Computed values

Crystal, Space group, Case, lab value, Method, Remark, Result
HfTiNb2N4, P2/m, -, -, PBEsol, -, unit-cell parameter a 5.335 Å; lattice parameter b 3.079 Å; c lattice constant 5.383 Å; volumetric mass density 9.317 g/cm3; avg. NN distance rNN 2.161 Å; β (conventional cell) 109.3 deg
Ca2ScNbO6, P4/mmm, with the lattice vectors of Sr2ScNbO6, -, r2SCAN, doubtful, me* 0.46 mₑ
WMoN2, Imm2, -, -, r2SCAN, -, volume per atom 10.1 A^3/atom
Cd3SSe2, I-4m2, -, -, optB88-vdW, without LO-TO splitting, top zone-centre optical mode 255 1/cm
TaNbN2, P-6m2, +2% [0001] uniaxial strain, -, WC, -, computed bandgap energy 0.00 eV
Ba2RuTaO6, Fm-3m, +2% [001] uniaxial strain, -, PBEsol, -, net magnetic moment μ 0.10 μB per atom
NaKO, F-43m, -, -, PBE, -, volume per atom 18.9 A^3/atom
Ga5P2As2Sb, Cm, ε_biax = -1.5% in the (001) plane, -, PBE, -, computed bandgap energy 0.65 eV
Co4HfZrNi4, Cmmm, -, -, PBE, -, D(E) averaged from about 0.2 eV below to about 0.2 eV above EF 1.004 states/eV per atom; spin polarization around the Fermi energy -51.50 %; maximum site-projected spin moment 1.485 μB
Li2MnFeO4, P2, ε_biax = -0.5% in the (001) plane, -, PBE, doubtful: the gap is so narrow that the bands may be crossed or inverted, computed bandgap energy 0.05 eV
Ge2SbInTe5, P3m1, -, -, optB86b-vdW, doubtful: it includes the strain energy of another functional's geometry, enthalpy of formation -0.15 eV per atom
trigonal Te, P3121, -2.4% biaxial strain in the (0001) plane, unstrained Te (P3221): highest zone-centre phonon 142 cm⁻¹ (Raman), PBE+D3, without LO-TO splitting, top zone-centre optical mode 126 1/cm
HfTiNbN3, P3m1, -, -, PET-OMAD-S (machine-learned potential), -, volume per atom 10.4 A^3/atom
Au2O3, Fdd2, -, volume 12.95 Å³/atom (diffraction), r2SCAN, -, volume per atom 13.3 A^3/atom
WMo3Te8, Imm2, -, -, LDA, doubtful, me* 0.49 mₑ
ZrHfMo4N6, P-3m1, -1% [0001] uniaxial strain, -, PBEsol, -, computed bandgap energy 0.00 eV
Pb3HgSe4, R-3m, -, -, r2SCAN, -, harmonic average of the effective mass of holes over crystal directions 0.486 mₑ
TiRhCoAl, Pmmm, -, -, PBEsol, -, unit-cell parameter a 2.980 Å; lattice parameter b 4.140 Å; c lattice constant 4.209 Å; volumetric mass density 7.568 g/cm3; avg. NN distance rNN 2.550 Å
alpha-Li3Sb, -, -, volume 19.88 Å³/atom (diffraction), PBEsol, -, volume per atom 19.3 A^3/atom
InF3, Pm-3m, ε_biax = -2% in the (110) plane, -, PBE, without LO-TO splitting, top zone-centre optical mode 590 1/cm
TiTa2NbN4, R3m, at 8 GPa, -, r2SCAN, -, unit-cell parameter a 3.051 Å; c lattice constant 30.20 Å; volumetric mass density 11.43 g/cm3; avg. NN distance rNN 2.147 Å; min. Ta–1NN distance 2.154 Å; maximum distance from Ta to its first-shell neighbors 2.176 Å
ZrNb2MoN4, Cm, -, -, PBE, -, unit-cell parameter a 12.73 Å; lattice parameter b 2.966 Å; c lattice constant 5.109 Å; volumetric mass density 8.054 g/cm3; avg. NN distance rNN 2.219 Å; β (conventional cell) 113.5 deg
GaBNSb, Pmm2, at 1.5 GPa, -, SCAN, doubtful, average band velocity magnitude at EF 7.831 10⁵ m/s
Zn2SnGeO6, R3, ε_biax = +0.75% in the (0001) plane, -, r2SCAN, -, me* 0.23 mₑ
Pb3Se2Te, P-6m2, -, -, PBEsol, -, me* 0.21 mₑ
GaBAsSb, P3m1, -, -, MACE-MPA-0 (machine-learned potential), -, lowest Γ-point phonon frequency excluding acoustic modes (imaginary reported as negative) 48.04 1/cm
AlSb, F-43m, -, "shear modulus 33 GPa (polycrystal, 298 K), Young's modulus 79.4 GPa (zincblende, isotropic polycrystal average), C11 89.4 GPa (300 K), C12 44.29 GPa (sphalerite, 300 K, ultrasonic wave propagation), C44 41.55 GPa (sphalerite, 300 K, ultrasonic wave propagation), Poisson's ratio 0.268 (isotropic average of measured elastic constants)", PET-MAD-S 1.6 (machine-learned potential), -, shear modulus (VRH average) 26.29 GPa; Hill-averaged Young's modulus 67.27 GPa; C11 73.93 GPa; C12 39.32 GPa; C44 34.79 GPa; ν_VRH 0.280
PtGe3Se3Te, P4/mmm, -2% uniaxial strain along [110], -, PET-OMAD-S (machine-learned potential), -, strain energy 1.188 meV per atom; uniaxial stress (tension positive) -0.927 GPa
Ag4TeO5, P-1, -, -, PBEsol, -, volume per atom 13.8 A^3/atom
ZnSnI4, -, atomically thin sheet, -, PBE, -, VBM depth below vacuum 5.61 eV
Al2TaNbO8, Cm, -, -, r2SCAN, -, me* 2.80 mₑ
LaScBiAlO6, R3, -3.6% [1-100] uniaxial strain, -, HSEsol, -, computed bandgap energy 3.47 eV